Calculated properties

r²SCAN gives the gallium sulfide GaS (R3m) a ΔE<sub>f</sub> of -0.78 eV/atom. When GaS (P63/mmc) is measured, the formation enthalpy is -46.4 kcal/mol (298 K, combustion calorimetry).
r²SCAN gives the cobalt manganese oxide Co<sub>2</sub>Mn<sub>3</sub>O<sub>8</sub> (Pmn2<sub>1</sub>) a volume per atom of 9.9 Å3/atom. When it is measured, the volume is 10.16 Å³/atom (diffraction).
r²SCAN+rVV10 predicts that matlockite-type BiOI (gap: HSE06, wavelength: 589, thickness: 500) has a calculated Kane parameter E<sub>p</sub> for the transition across the lowest direct bandgap of 0.00 eV.
GGA-PBE gives the magnesium cobalt hydride Mg<sub>2</sub>CoH<sub>5</sub> (P4/nmm) a crystallographic density D<sub>x</sub> of 2.87 g cm⁻³, an energy above the convex hull of competing phases of -71 meV/atom and a cohesive energy per atom of 2.68 eV/atom. When it is measured, the density is 2.82 g/cm³.
GGA-PBE gives Cs2KBiF6 (Fm-3m) a volume per atom of 23.3 Å3/atom. As measured, it has a volume of 21.83 Å³/atom (diffraction).
r²SCAN predicts that the calcium silver silicide CaAgSi<sub>2</sub> (Cmcm) has a volume per atom of 19.6 Å3/atom.
r²SCAN predicts that the Hf-Al compound Hf<sub>3</sub>Al<sub>2</sub> (P4<sub>2</sub>/mnm) has a volume per atom of 19.6 Å3/atom.
r²SCAN+rVV10 gives the cesium silver fluoride CsAgF<sub>5</sub> (Ima2) a ΔE<sub>f</sub> of -1.65 eV/atom.
r²SCAN predicts that the calcium niobium oxide CaNb<sub>2</sub>O<sub>4</sub> (Pc) has a calculated band gap of 1.62 eV.
r²SCAN+rVV10 gives LiFe2VS4 (Fmm2) a ΔE<sub>f</sub> of -0.90 eV/atom.
HSE predicts that the thallium niobium oxide TlNbO<sub>4</sub> (P2/c) has a calculated band gap of 3.56 eV.
r²SCAN gives Zn<sub>4</sub>KSbAs<sub>2</sub> (R-3m) a crystallographic density D<sub>x</sub> of 5.09 g cm⁻³, an energy above the convex hull of competing phases of 6 meV/atom and a cohesive energy per atom of 2.21 eV/atom.
GGA-PBE gives BeHF<sub>3</sub> (Pnma) a ΔE<sub>f</sub> of -2.52 eV/atom.
r²SCAN predicts that the manganese cobalt carbide Mn<sub>2</sub>Co<sub>6</sub>C (Pm-3m) has a total magnetic moment per atom of 1.76 Bohr magnetons per atom.
r²SCAN+U predicts that the rubidium osmium molybdenum oxide Rb<sub>2</sub>Os<sub>2</sub>Mo<sub>6</sub>O<sub>27</sub> (R-3) has a volume per atom of 18.9 Å3/atom.
r²SCAN+rVV10 gives ordered K<sub>0.5</sub>Na<sub>0.5</sub>Si<sub>4</sub> (P2<sub>1</sub>/c) a total magnetic moment per atom of 0.00 Bohr magnetons per atom.
r²SCAN predicts that TaCu<sub>3</sub>Se<sub>2</sub>S<sub>2</sub> (Cmm2) has a total magnetic moment per atom of 0.00 Bohr magnetons per atom.
r²SCAN with independent particles and G0W0's gap, at long wavelengths predicts that GeP<sub>2</sub> (Pbam) (gap: G0W0, wavelength: 589, thickness: 500) has an independent-particle refractive index in the long-wavelength limit of 2.96 and a long-wavelength birefringence in the independent-particle approximation of 0.191.
r²SCAN gives the bismuth protactinium telluride BiPa<sub>4</sub>Te<sub>3</sub> (Im-3m) (spin polarisation off) an incompressibility of 99 GPa.
HSE gives Ag2HgO2 (C2/c) a calculated minimum direct band gap of 1.02 eV.
r²SCAN predicts that the magnesium zirconium fluoride MgZrF<sub>6</sub> (Cmcm) has a crystallographic density D<sub>x</sub> of 2.75 g cm⁻³ and a cohesive energy per atom of 5.51 eV/atom.
r²SCAN gives Rb3CuF5 (I4/mcm) (remark: the magnetic order is undecided) a total magnetic moment per atom of 0.11 Bohr magnetons per atom.
r²SCAN predicts that NiCr2S4 (Fd-3m) has a volume per atom of 16.8 Å3/atom.
DD-r²SCANH gives NaBeSO<sub>5</sub>H (P2<sub>1</sub>/c) an E<sub>g</sub>^dir − E<sub>g</sub> (DD-r2SCANH) of 0.10 eV.